Computed values

KNa2AsO4 (I-42m) by DFT (r2SCAN) => volume 14.9 Å³ per atom
RbLiMgTe2 (I-4m2) by DFT (r2SCAN) => hole mass (harmonic mean over directions) 0.823 m_e
VCl2 (C2/m), +3% shear strain between [010] and [001] by PBEsol+DMFT => largest lasting moment of a d shell in the paramagnet 2.964 μB, largest instantaneous moment of a d shell 3.044 μB
LaCuAs2 (R-3m) by DFT-LDA (remark: doubtful) => mean Fermi velocity 5.075 10⁵ m/s
Ga2Au2S3Se (P3m1, no. 156), under an applied pressure of 3 GPa by optPBE-vdW => volume 23.3 Å³ per atom
GaCo4Y (F-43m, no. 216), -3% strain applied along the [001] axis by SCAN => density of states within about 0.2 eV of the Fermi level 0.874 states/eV per atom, spin polarisation near the Fermi level -41.52 %, largest spin moment on one atom 1.718 μB; vs measured: unstrained GaCo4Y (alloy, P6/mmm): ordered moment 1.6 μB (for Co, 2 K, powder neutron diffraction)
PdPt2Co (P4/mmm, no. 123) by EAM (force field) => volume 13.8 Å³ per atom
W2Ti2GeSi (P4mm, no. 99) by DFT (r2SCAN) => formation energy -0.37 eV per atom
Fe3GaAl2 (P4/mmm), -1.2% biaxial strain in the (001) plane by AM05 => volume 11.4 Å³ per atom
Al3TiRh4 (P4/mmm) by DFT (PBEsol) (remark: without LO-TO splitting) => highest zone-center phonon 374 cm⁻¹
Zr2TiCo6Sn3 (Immm) by DFT (r2SCAN) => formation energy -0.40 eV per atom
Sn4SeTe3 (P4/mmm, no. 123) by PET-OMAD-S (machine-learned potential) => formation energy -0.32 eV per atom
RuLaBa2O6 (R-3, no. 148) by SevenNet-0 (machine-learned potential) (remark: not the ground state) => lowest optical phonon at the zone centre (negative if imaginary) 20.57 cm⁻¹
SrPt2SiAl (I-4m2, no. 119) by hybrid DFT (HSE06) (remark: without LO-TO splitting) => highest zone-center phonon 306 cm⁻¹
Nb3Se2 (R-3m, no. 166) by hybrid DFT (HSE06) => lowest optical phonon at the zone centre (negative if imaginary) -101.1 cm⁻¹
Pd2Co3La (Cmmm, no. 65), uniaxially strained by -3% along [010], zero transverse strain by DFT (PBEsol) => lowest optical phonon at the zone centre (negative if imaginary) 69.13 cm⁻¹
Mg6ZnO7 (R-3m) by PET-MAD-S 1.6 (machine-learned potential) => volume 9.4 Å³ per atom
Al4Ir5RuMo2 (I4/mmm, no. 139) by PET-OMAD-S (machine-learned potential) => volume 13.7 Å³ per atom
CdCN2 (R-3m, no. 166), -0.75% strain applied along the [11-20] axis by optB86b-vdW => volume 13.3 Å³ per atom; vs measured: unstrained CdCN2 (R-3m): volume 13.10 Å³/atom (diffraction)
Mg2Rb2AsSb (P4mm, no. 99) by N12 => electron effective mass 0.13 electron masses
PdV2SrSe8 (P-3, no. 147) by PET-MAD-S 1.6 (machine-learned potential) (remark: without LO-TO splitting) => highest zone-center phonon 377 cm⁻¹
Ni2V (Immm, no. 71), same cell size and shape as MoNi2 by vdW-DF-C09 => density of states within about 0.2 eV of the Fermi level 0.967 states/eV per atom, mean Fermi velocity 3.128 10⁵ m/s
SnRuNb6 (Pm-3, no. 200) by PET-MAD-S 1.6 (machine-learned potential) (remark: without LO-TO splitting) => highest zone-center phonon 244 cm⁻¹
Pt2Ir2Sr4CN3 (Fmmm, no. 69) by MACE-MPA-0 (machine-learned potential) => bulk modulus 83 GPa
CuAu-ordered AlCuSe2, +1.6% strain applied along the [110] axis by vdW-DF-cx (remark: doubtful: differences from other cells or methods may come from unequal k-meshes, smearings or other settings) => energy relative to the unstrained cell 0.757 meV/atom
In2Ni3Ca (P6/mmm, no. 191) by PET-OMat-S (machine-learned potential) => elastic constant C44 48.63 GPa, Poisson's ratio (Hill average) 0.277, longitudinal speed of sound in a polycrystal 4.684 km/s, transverse speed of sound in a polycrystal 2.601 km/s, elastic Debye temperature 329.2 K
MgSn2 (R32), on the lattice of MgIn2 by N12 (remark: doubtful) => density of states within about 0.2 eV of the Fermi level 0.476 states/eV per atom
AlGa2BAs4 (R3m, no. 160) by GFN1-xTB (tight binding) => elastic constant C44 28.27 GPa, Poisson's ratio (Hill average) 0.315, Vickers hardness (empirical estimate) 4.805 GPa, longitudinal speed of sound in a polycrystal 4.958 km/s, transverse speed of sound in a polycrystal 2.577 km/s, elastic Debye temperature 312.9 K
AlTlCl2F4 (C2/m, no. 12), same cell size and shape as TlGaCl2F4 by DFT (PBEsol) => lowest optical phonon at the zone centre (negative if imaginary) 70.56 cm⁻¹, mean electronic relative permittivity 3.162, long-wavelength refractive index (mean over directions) 1.778
AlGa2InP4 (P-42m, no. 111), biaxial ε_∥ = +1%, (001) plane by DFT (r2SCAN) => volume 21.8 Å³ per atom
Zn2PtLa (R3m, no. 160) by DFT (r2SCAN) => resistivity from phonons at 300 K (in the basal plane) 33.44 μΩ cm, resistivity from phonons at 300 K (along c) 107.8 μΩ cm, electron-phonon coupling constant λ 0.779, electrons' mean free path at 300 K 3.734 nm
CV2 (P-3m1, no. 164) by r2SCAN+SOC => density of states within about 0.4 eV of the Fermi level 0.520 states/eV per atom